formula & space group & case & functional & remark & result & measured \\
\hline
wurtzite AlP & - & (10$\bar{1}$0) facet, 13.4 Å film & PBE0@PBE & - & theoretical minimum direct energy gap 3.356 eV & bulk AlP (F-43m): smallest direct gap = 3.62 eV \\
anhydrite II (CaSO$_4$) & - & (100) facet, 10.5 Å film & LDA & - & electron affinity 2.2 eV & - \\
LaCl$_3$ & P$\bar{3}$ & Br$_{Cl}$ defect, 1 in 18 & PBE & - & substitutional energy 0.5 eV & - \\
CsRbIn$_2$Te$_4$ & C2 & Se$_{Te}$ defect (site 2 of 2), 1 in 16 & PBE & doubtful: it includes the strain energy of another functional's geometry & substitutional energy -0.4 eV & - \\
rutile VO$_2$ & - & (100) facet, 4.5 Å film & LDA & - & magnetic moment 0.3 μ_B/atom & - \\
Sn3N4 & P31c & - & HSE06 & - & theoretical largest energy gap near the Fermi level 1.577 eV; theoretical E$_{LUMO}$ − E$_{HOMO}$ 1.577 eV & Sn3N4 (Fd-3m): band gap = 1.6 eV (powder, soft X-ray absorption and emission spectroscopy) \\
HfPtS$_4$ & P2/m & atomically thin sheet, 2 layers & PBEsol & - & electron affinity 5.2 eV & - \\
Zr$_3$GeO$_8$ & I$\bar{4}$2m & Ta$_{Zr}$ defect (4-fold site), 1 in 6 & r²SCAN & - & substitutional energy 3.4 eV & - \\
NiRh3Cu2Al2 & Fmm2 & - & RPBE & doubtful: it includes the strain energy of another functional's geometry & formation energy from the elements -0.3 eV per atom & - \\
KAlMo$_2$O$_8$ & P$\bar{3}$m1 & (10$\bar{1}$0) facet, 9.7 Å film & HSE06@PBE & - & theoretical energy gap 2.1 eV & - \\
Hf$_4$ZrCN$_4$ & Cm & V$_{N}^{0}$ defect (site 3 of 4), 30-atom cell & PBEsol & - & average outward displacement of the defect's nearest neighbors 0.059 Å; displacement d$_{max}$ of the most displaced host atom 0.064 Å & - \\
Cd$_3$SSe$_2$ & P$\bar{3}$m1 & Al$_{Cd}$ defect (next to 6 Se), 1 in 12 & PBE & - & substitutional energy -0.6 eV & - \\
orthorhombic tridymite (SiO$_2$) & C222$_1$ & (110) facet, 13.1 Å film & HSE06@PBE & - & ionisation energy 7.8 eV & SiO2 (amorphous): ionisation energy = 9.4 eV \\
TaMoN$_2$ & P$\bar{3}$m1 & (10$\bar{1}$0) facet, 10.0 Å film & PBE+rVV10L & doubtful: it includes the strain energy of another functional's geometry & surface energy γ 2.4 J m⁻² & - \\
face-centered cubic Ru & - & (111) facet, 8.7 Å film & WC & doubtful: it includes the strain energy of another functional's geometry & surface energy γ 2.8 J m⁻² & - \\
La$_2$LuScO$_6$ & Pm & V$_{O}^{0}$ defect (site 1 of 6), 30-atom cell & PBEsol & - & theoretical largest energy gap near the Fermi level 2.406 eV; theoretical E$_{LUMO}$ − E$_{HOMO}$ 0.839 eV & - \\
GeSi$_5$N$_8$ & Pm & V$_{Si}^{0}$ defect (site 2 of 5), 28-atom cell & r²SCAN & - & M$_{tot}$ per cell 4 μB; maximum local spin moment 0.740 μB & - \\
RbBSe$_3$ & P2$_1$/c & (001) facet, 5.9 Å film & PBE & - & ionisation energy 4.4 eV & - \\
ceria (CeO$_2$) & - & - & PBE & - & formation energy from the elements -3.5 eV per atom & formation enthalpy = -1088.7 kJ/mol (298 K) \\
η-TiNi$_3$ & P6$_3$/mmc & (0001) facet, 18.7 Å film & PBE & - & mean nearest-neighbour distance 2.493 Å; separation of the film's two opposite outermost atomic planes 16.60 Å; smallest interatomic separation 2.439 Å & - \\
Ga2Al3As5 & Cm & neutral Al vacancy (site 2 of 3), 30-atom cell, from the pure elements & SevenNet-0+D3(BJ) (machine-learned potential) & - & formation energy 2.6 eV & - \\
CuS2 & Pa-3 & (001) surface, 5.7 Å film & PBE+D3 & - & DOS within ~0.2 eV of E$_F$ 0.831 states/eV per atom & - \\
BiSbSTe$_2$ & C2/m & - & MACE-MPA-0+D3(BJ) (machine-learned potential) & - & Hill-averaged shear modulus G$_H$ 18.37 GPa; Hill-averaged Young's modulus 46.43 GPa; Hill-averaged Poisson ratio 0.263 & - \\
Ba2 O6 Ru1 Sn1 & Fm-3m, no. 225 & - & PBE & - & maximum local spin moment 1.518 μB & - \\
B$_4$NP$_3$ & Pmm2 & V$_{P}^{0}$ defect (site 2 of 2), 32-atom cell, from the pure elements & SevenNet-0 (machine-learned potential) & - & formation energy 2.9 eV & - \\
HfO$_2$ & P4$_2$/nmc & (100) facet, 5.3 Å film & PBEsol & - & surface energy γ 1.9 J m⁻² & - \\
TaNb$_2$WRu$_2$ & P4mm & Hf$_{Ta}$ defect, 1 in 4 & PBEsol & - & DOS within ~0.4 eV of E$_F$ 0.813 states/eV per atom & - \\
Pt2GeSi & Pmn21 & (100) surface, 7.3 Å film & PBE & - & mean nearest-neighbour distance 2.421 Å; separation of the film's two opposite outermost atomic planes 5.890 Å; smallest interatomic separation 2.358 Å & - \\
LaSn$_2$Pb & P4/mmm & - & PET-OMat-S (machine-learned potential) & - & B$_0$ 51 GPa & - \\
cubic SrSi$_2$ & - & (001) facet, 4.9 Å film & revTPSS & - & E$_{vac}$ − E$_F$ 3.3 eV & - \\
3R-MoS$_2$ & R3m & In$_{Mo}$ defect, 1 in 12 & r2SCAN+D3(BJ) & - & unit-cell edge length a 3.218 Å; c-axis lattice parameter 18.25 Å; mean dopant-site bond length (CN = 6) 2.578 Å; relative change in mean atomic volume 2.160 % & - \\
SnSb$_2$Te$_4$ & R$\bar{3}$m & atomically thin sheet, 2 layers & HSEsol & - & theoretical minimum direct energy gap 0.527 eV & - \\